Computed values

When AlNiMoTa in F-43m is calculated with EAM (force field), the volume is 15.7 Å³ per atom.
We ran MS0 on SnAu2Ag2 in P3m1 (on the lattice of In2Au2Sn) (remark: doubtful) and found that its density of states within about 0.2 eV of the Fermi level is 0.354 states/eV per atom.
We ran GGA-PBEsol on Ga2Cr5C3 in R-3m (at 4 GPa) and found that its volume is 10.1 Å³ per atom.
We ran GGA-PBEsol on AuAlS2 in P42/m (remark: doubtful: it relaxed to a cell whose proportions differ from the given one's by over 8%) and found that its lowest optical phonon at the zone centre (negative if imaginary) is 49.18 cm⁻¹, its mean electronic relative permittivity is 4.889, its long-wavelength refractive index (mean over directions) is 2.211 and its birefringence (extraordinary less ordinary index) is 0.051.
We ran r²SCAN on Co3Ta2Si in P63/mmc and found that its volume is 12.5 Å³ per atom.
When Hf6Zn7 in R-3m is calculated with MACE-MPA-0 (machine-learned potential), the energy of formation is -0.19 eV per atom.
When η-Sn4Au in Ccce (-1% biaxial strain in the (001) plane) is calculated with PET-MAD-S 1.6 (machine-learned potential), the volume is 25.3 Å³ per atom. Experimentally, unstrained Sn4Au (Aea2) has a volume of 24.84 Å³/atom (diffraction).
When Ag2Te3 in Fdd2 (+5.4% shear strain between [001] and [100]) is calculated with GGA-PBEsol, the density of states within about 0.2 eV of the Fermi level is 0.137 states/eV per atom, the energy relative to the unstrained cell is 4.275 meV/atom and the shear stress is 0.857 GPa.
When B3 MgSe is calculated with HSE, the volume is 26.3 Å³ per atom.
When Al5Ni3PtCo in P4mm (P4mm order with 9% unlike pairs) is calculated with MACE-MPA-0 (machine-learned potential), the volume is 12.4 Å³ per atom.
We ran r²SCAN on Sc3CuO in Cmcm (+1% uniaxial strain along [100]) and found that its longest distance from Sc to its first shell of neighbours is 2.272 Å and its mean transverse strain is -0.280 %.
We ran r²SCAN on La6InGa in P-6m2 (at 1 GPa) and found that its lattice constant a is 7.201 Å, its lattice constant c is 5.466 Å, its density is 6.888 g/cm³, its mean distance to the nearest neighbour is 3.290 Å, its shortest distance from Ga to its first shell of neighbours is 3.312 Å and its longest distance from Ga to its first shell of neighbours is 3.604 Å.